First-principles data

With HSE06@PBE, we obtain for CdH2O2 (#164) (uniaxially strained by +3% along [11-20]) a computed direct gap E_g,dir of 3.691 eV.
Calculations on Ti2GeSiO8 (#12) with DFT (r2SCAN) yield a computed direct gap E_g,dir of 1.588 eV.
Calculations on Mg5Zn3Se6Te2 (P1) (P1 order with 58% unlike pairs) with DFT (LDA) yield a computed direct gap E_g,dir of 1.551 eV.
With HSE06@PBE, we obtain for Zr3HfO8 (#25) (uniaxially strained by +2% along [001]) a computed direct gap E_g,dir of 6.310 eV.
Calculations on Mo4Se4TeS3 (#8) (uniaxially strained by +3% along [100]) with PBE0 yield a computed direct gap E_g,dir of 2.268 eV.
With GW (G0W0@PBEsol), we obtain for YGaAs2 (#156) (at 4 gigapascals) a computed direct gap E_g,dir of 1.182 eV.
With DFT (r2SCAN), we obtain for a sheet of Sn3Se4S2 (uniaxial strain ε_yy = +2%, y in-plane and ⊥ shortest lattice vector) a computed direct gap E_g,dir of 1.456 eV.
Calculations on orthorhombic germanium monosulfide (+2% isotropic strain within the (100) plane) with PBE0 yield a computed direct gap E_g,dir of 2.914 eV. Experimentally, unstrained GeS (Pnma) has a smallest direct gap of 1.6 eV (single crystal, room-temperature absorption).